Computed values

formula; space group; case; lab value; theory; remark; result
In6PAs5; #156; -; -; GFN1-xTB (tight binding); -; average volume per atom 27.8 Å³/atom
rock salt NaF; #225; under 8 GPa pressure; NaF (Fm-3m) at ambient pressure: band gap = 11.5 eV; HSEsol; -; theoretical minimum direct band gap 9.280 eV
V2Hf3N5; #166; -; -; SevenNet-0 (machine-learned potential); -; average volume per atom 10.3 Å³/atom
WO3; Pm-3m; -3% biaxial strain in the (110) plane, other dimensions held; -; PET-OMAD-S (machine-learned potential); -; "strain energy 46.17 meV atom⁻¹; mean in-plane stress (negative in compression) -19.29 GPa"
Sn2AuCu3Ag2; #6; -0.5% isotropic strain within the (001) plane; -; LDA; -; "N(E) within ~0.2 eV of E_F 0.266 states/eV per atom; strain energy 0.353 meV atom⁻¹; mean in-plane stress (negative in compression) -0.685 GPa"
B27 FeB; -; FM ordering; FeB (Pnma): a = 5.502, b = 2.948, c = 4.06 Å (300 K, diffraction, on the paper's own axes), density = 6.75 g/cm³; PBEsol; -; "cell parameter a 5.354 Å; lattice constant b 2.940 Å; lattice parameter c 3.969 Å; volumetric mass density 7.086 g/cm^3; average nearest-neighbor distance 1.958 Å"
In4TeSeS2; -; sheet, -1% uniaxial strain in its plane, at right angles to a shortest lattice vector; -; PBE; -; "hole effective mass m_h* harmonically averaged over directions 0.286 m0; strain energy 0.721 meV atom⁻¹; uniaxial stress (tension positive) -0.466 N/m"
AlLaO3; #74; under 2 GPa pressure; AlLaO3 (pseudocubic perovskite, R-3c) at ambient pressure: density = 6.51 g/cm³ (single crystal, 298 K); PBEsol; -; "cell parameter a 5.321 Å; lattice constant b 7.514 Å; lattice parameter c 5.344 Å; volumetric mass density 6.649 g/cm^3; average nearest-neighbor distance 2.004 Å; closest interatomic contact involving aluminum 1.892 Å"
PTeBiSe2; -; 2D form; -; HSE06; -; theoretical band gap E_g 0.48 eV
MgAl2O4; Imma; -1.2% biaxial strain in the (010) plane; -; PET-OMat-S (machine-learned potential); -; min. optical phonon freq. at Γ (imag. as negative) 225.3 cm-1
Al2PAs; R3m; -; -; GFN1-xTB (tight binding); without LO-TO splitting; highest-frequency Γ mode without LO–TO splitting 392 cm-1
AlAg; #187; +1.6% isotropic strain within the (0001) plane; unstrained AlAg (R-3m): volume = 17.18 Å³/atom (diffraction); PET-MAD-S 1.6 (machine-learned potential); -; average volume per atom 16.8 Å³/atom
Al2AsSb; P-4m2; +3% biaxial strain in the (001) plane, other dimensions held; -; PBEsol; -; min. optical phonon freq. at Γ (imag. as negative) 81.89 cm-1
Ga6P2AsSb3; #6; -; -; PET-MAD-S 1.6 (machine-learned potential); -; formation energy -0.30 eV/atom
ZrSi2N4; #160; +3.6% isotropic strain within the (0001) plane; -; HSE06@PBE; -; theoretical minimum direct band gap 3.618 eV
Cr2NiK4O6; #12; -; -; PBE+U; -; net spin moment 0.00 Bohr magnetons per atom